First-principles data

Task: estimate the DFT (r2SCAN) result for zinc-blende CdTe (space group F-43m).
Answer: isotropic shear modulus 14.1 GPa, isotropic Young's modulus 37.8 GPa, isotropic Poisson's ratio 0.344, elastic constant C11 51.5 GPa, elastic constant C12 34.7 GPa and elastic constant C13 34.7 GPa
Measurements on it find a shear modulus of 13.9 GPa (polycrystal), a Young's modulus of 38.4 GPa, a Poisson's ratio of 0.41 (zincblende), a C11 of 53.6 GPa (300 K) and a C12 of 37.4 GPa (293 K).

Task: estimate the r2SCAN+rVV10 with independent particles and HSE06's gap, where absorption reaches 1 per μm result for orthorhombic SiP (space group Cmc21) (on the r2SCAN+rVV10 structure) (remark: by direct transitions alone, 0.72 eV above the indirect gap).
Answer: calculated optical gap 2.59 eV
Experiment gives SiP (Cmc21) a band gap of 1.71 eV.

Q: What does r2SCAN0 give for KS₈Sb₅ (space group Pc)?
A: The calculated least direct gap is 3.19 eV.
As measured, it has an optical gap of 1.82 eV (crystalline).

Q: What does DFT-PBE give for MoO₇SeZn₂ (space group P2₁)?
A: The calculated band gap is 3.76 eV.

Task: estimate the rVV10 result for bixbyite In2O3 (space group Ia-3).
Answer: formation energy -1.73 eV per atom
Experiment gives In2O3 (Ia-3) a formation enthalpy of -925.27 kJ/mol (298 K).

Task: estimate the r2SCANh result for B₂Co₃Y (space group P6/mmm).
Answer: lattice constant a 5.054 Å and lattice constant c 2.934 Å
In experiments on it, a = 5.042 Å (298 K).

Task: estimate the B3LYP result for scheelite-type MoO₄Sr.
Answer: calculated least direct gap 5.62 eV

Q: What does BLYP give for CdCr₂S₄ thiospinel?
A: The electronic permittivity is 10.0.
Experiment gives CdCr2S4 (Fd-3m) an electronic permittivity of 7.84 (spinel, 79 K).

Q: What does revPBE give for antifluorite Na₂Se?
A: The lattice constant a is 6.951 Å.
Measurements on Na2Se (Fm-3m) find a = 6.799 Å (C1).

Q: What does vdW-DF3-opt2 give for Nb₂S₁₁Tl₄ (space group P-1)?
A: The calculated least direct gap is 1.16 eV.

Task: estimate the DFT (r2SCAN) result for half-Heusler MnPtSn (space group F-43m).
Answer: lattice constant a 6.213 Å
Experiment gives it a = 6.264 Å (polycrystal).

Q: What does HSE06+D3 give for Rb3Ti3O(PO4)3(P2O7) (space group Pca21)?
A: The formation energy is -2.70 eV per atom.

Q: What does r2SCANh give for α-Sn (space group Fd-3m)?
A: The isotropic shear modulus is 27.9 GPa, the isotropic Young's modulus is 69.4 GPa, the isotropic Poisson's ratio is 0.244, the elastic constant C11 is 71.6 GPa, the elastic constant C12 is 32.0 GPa and the elastic constant C13 is 32.0 GPa.
Experimentally, it has a C11 of 69 GPa (inelastic neutron scattering) and a C12 of 29 GPa (diamond). Experimentally, Sn (I41/amd) has a Young's modulus of 44.3 GPa (298 K). Experimentally, Sn (tetragonal, I41/amd) has a shear modulus of 20.4 GPa (polycrystal) and a Poisson's ratio of 0.33 (298 K).

Q: What does DFT (r2SCAN) give for magnesite (CMgO₃) (space group R-3c) (remark: of the electrons alone, at long wavelengths)?
A: The refractive index is 1.62 and the birefringence is 0.175.
Experimentally, it has a refractive index of 1.65 (magnesite, orientation-averaged, visible, relative to air) and a size of the birefringence of 0.191 (magnesite, at 589 nm).

Q: What does DFT-PBE give for Tl3VS4 (space group I-43m)?
A: The lattice constant a is 7.678 Å.
As measured, it has a = 7.497 Å (cubic).

Q: What does rVV10 give for Zn2PN3 (space group Cmc21)?
A: The formation energy is -0.40 eV per atom.